Computed values

Within r2SCAN, BaPbBO3Br (P3, No. 143) ((0001) plane strained biaxially by +2.4%) is found to have an ε_s of 9.2.
Mg4SeTe3 (R3m) was studied in r2SCAN, where its ε_s equals 7.3.
Within PBEsol, Ca2Ga2O5 (Fmmm, No. 69) is found to have an ε_s of 12.8.
Sr4Sb2O (I4mm, No. 107) (uniaxial [001] strain of -2%) was studied in r2SCAN, where its ε_s equals 25.7.
K3BAsP (Cc, No. 9) was studied in r²SCAN+D3(BJ)-ATM, where its ε_s equals 8.2.
Within PBEsol, In2AlGaB2N6 (P1, No. 1) (P = 4.5 GPa) is found to have an ε_s of 11.9.
Rb3KS2 (P-4m2) was studied in PBEsol, where its ε_s equals 6.3.
Within PBEsol, wurtzite GaP (P63mc) (+1% biaxial strain in the (11-20) plane) (remark: doubtful) is found to have an ε_s of 12.5. Experimentally, unstrained GaP (cubic, F-43m) has a static permittivity of 11.1.
Within PBEsol, GeS2 (Pna21) (on the lattice of SiS2) is found to have an ε_s of 10.2.
Within r2SCAN, K2ThCu2S4 (C2/m, No. 12) ((100) plane strained biaxially by +1%) is found to have an ε_s of 11.2.
CsZnAs (C2/m) (at 4 GPa) was studied in PBEsol (remark: doubtful), where its ε_s equals 11.5.
Within r2SCAN, SrSiSO6 (P312, No. 149) is found to have an ε_s of 9.2.
Within r2SCAN, Zn2SnSe4 (I-4, No. 82) (remark: doubtful) is found to have an ε_s of 10.4.
tetragonal scheelite bismuth orthovanadate was studied in r²SCAN+D3(BJ), where its ε_s equals 61.3. Measurements on BiVO4 (C2/c) find a static permittivity of 68 (ceramic, microwave frequency).
Within r²SCAN+D3(BJ)-ATM, CdCN2 (cadmium cyanamide) (R-3m, No. 166) ((0001) plane strained biaxially by +1%) is found to have an ε_s of 11.0.
SrCaMgN6C6O6 (R3, No. 146) was studied in r²SCAN+D3(BJ)-ATM, where its ε_s equals 9.4.
SnS2 (tin(IV) sulfide) (Fd-3m, No. 227) was studied in r²SCAN+D3(BJ), where its ε_s equals 12.4. Experiment gives SnS2 (P-3m1) a static permittivity of 17.8 (in the basal plane).
Cu3PS4 (Pmn21) (-1.6% biaxial strain in the (001) plane) was studied in r2SCAN, where its ε_s equals 9.8.
Within PBEsol, Be2Zn2S3Se (Pm, No. 6) is found to have an ε_s of 8.6.
RbLiSnCl6 (P312, No. 149) (P = 1 GPa) was studied in r2SCAN, where its ε_s equals 5.5.
Within PBEsol, Ag2GaBO4 (I-4) (remark: doubtful) is found to have an ε_s of 12.4.
Within r2SCAN, Ba2CdTeO6 (R-3) is found to have an ε_s of 17.1.
B5N2P2As (Imm2, No. 44) was studied in r²SCAN+D4 (remark: doubtful), where its ε_s equals 11.8.
Within PBEsol, ScAgS2 (P-3m1) (remark: doubtful) is found to have an ε_s of 26.9.
Li2BeZnSb2 (P-4m2, No. 115) was studied in SOGGA (remark: doubtful), where its ε_s equals 16.6.
SnSi2O6 (C2, No. 5) was studied in r2SCAN, where its ε_s equals 5.5.
Al3In2As5 (Imm2) was studied in PBEsol (remark: doubtful), where its ε_s equals 13.6.
BaTaNbO6 (Cm, No. 8) was studied in PBEsol, where its ε_s equals 15.7.
Within r2SCAN, CdB2PbO6 (R-3, No. 148) ((10-10) plane strained biaxially by +2.4%) is found to have an ε_s of 11.4.
Within PBEsol, Ga2Al3P5 (Cm, No. 8) (with the lattice vectors of Ga2Al3As5) is found to have an ε_s of 12.6.
CdBi2HfO6 (R3, No. 146) was studied in PBEsol, where its ε_s equals 36.3.
MgCdZn4Se2Te4 (C222) (+3.6% shear strain between [100] and [010]) was studied in PBEsol (remark: doubtful), where its ε_s equals 11.0.